DFT results

Calculations on Cd<sub>2</sub>Zn<sub>2</sub>S<sub>3</sub>Se (P3m1, No. 156) (ε<sub>biax</sub> = +1.5% in the (0001) plane) with Stillinger-Weber (force field) yield a softest optical mode frequency at q = 0 (negative if unstable) of 31.45 1/cm. With DFT (PBE), we obtain for FeGa<sub>3</sub> (P4<sub>2</sub>/mnm, No. 136) a conduction-band effective mass of 1.11 m0. Calculations on Y<sub>2</sub>GaVO<sub>7</sub> (Cm, No. 8) (uniaxially strained by -2.25% along [010]) with DFT (PBEsol) yield a cell volume per atom of 14.2 Å3/atom. Calculations on PbSrZr<sub>2</sub>O<sub>6</sub> (P4/mmm, No. 123) (at p = 9 GPa) with DFT (PBE) yield a lattice constant a of 4.106 Å, a c of 8.217 Å, a crystal density of 6.872 g cm⁻³, an average nearest-neighbor distance of 2.218 Å, a shortest Zr nearest-neighbour distance of 2.046 Å and a first-shell Zr bond distance (max.) of 2.063 Å. With DFT (PBE), we obtain for Mg2ScGa3O8 (Cm) a calculated minimum direct band gap of 2.520 eV. Calculations on MgZnW<sub>2</sub>O<sub>8</sub> (P2, No. 3) (uniaxially strained by +1.2% along [001]) with DFT (PBEsol) yield a lattice constant a of 4.665 Å, a b lattice parameter of 5.678 Å, a c of 4.989 Å, a crystal density of 7.356 g cm⁻³, an average nearest-neighbor distance of 1.884 Å and a shortest Zn nearest-neighbour distance of 2.029 Å. Calculations on Li<sub>2</sub>AlGa<sub>2</sub>As (P3m1, No. 156) (ε<sub>biax</sub> = +3% in the (10-10) plane) with r2SCAN meta-GGA yield a density of states within about 0.2 eV of the Fermi energy of 0.168 states/eV per atom. With DFT (PBE), we obtain for K<sub>2</sub>TaVO<sub>6</sub> (Fm-3m, No. 225) (remark: doubtful) a conduction-band effective mass of 0.43 m0. Calculations on an atomically thin sheet of WTe<sub>2</sub> (isotropic in-plane strain of -1.5%) with HSE06@PBE (remark: doubtful: the step to a band edge, which was taken from another method's bands, may not hold here) yield an ionization potential (IP) of 4.79 eV. With DFT (PBE), we obtain for AuCu3-type ScIn3 (Pm-3m) (-1.5% biaxial strain in the (111) plane) (remark: doubtful) a Fermi-surface average of v<sub>F</sub> of 5.659 10⁵ m/s. With HSE06@PBE, we obtain for Ruddlesden-Popper Sr2SnO4 (I4/mmm) (+0.8% biaxial strain in the (110) plane) a calculated bandgap energy of 4.38 eV. Experiment gives unstrained Sr2SnO4 (Cmce) an optical gap of 4.6 eV (roughly, at an unstated temperature, by optical absorption). Calculations on Mg<sub>2</sub>Dy<sub>3</sub>Mn<sub>13</sub> (C2/m, No. 12) with DFT (PBE) yield a cell volume per atom of 15.4 Å3/atom. With MACE-MPA-0 (machine-learned potential), we obtain for Co<sub>2</sub>PBr (P-6m2, No. 187) (ε<sub>biax</sub> = -1.5% in the (0001) plane) (remark: without LO-TO splitting) a top zone-centre optical mode of 269 1/cm. Calculations on C14 Be2Fe (P63/mmc) with DFT (PBEsol) yield a formation energy of -0.28 eV/atom. With PET-OMat-S (machine-learned potential), we obtain for Na<sub>2</sub>Zn<sub>2</sub>CSe (P4mm, No. 99) (uniaxially strained by -1.2% along [001]) a cell volume per atom of 18.1 Å3/atom. With DFT (PBEsol), we obtain for ErYAgCd (F-43m) a crystal density of 8.226 g cm⁻³, an average nearest-neighbor distance of 3.149 Å, a lattice constant a of 7.273 Å and an average nearest-neighbor distance at the 8-coordinate Ag site of 3.149 Å.